How well do first-principles methods describe Ca5Ni15B4 (P63/mmc)?

Volume: calculated: r2SCAN meta-GGA 12.69 Å³/atom | lab: 13.19 Å³/atom (diffraction)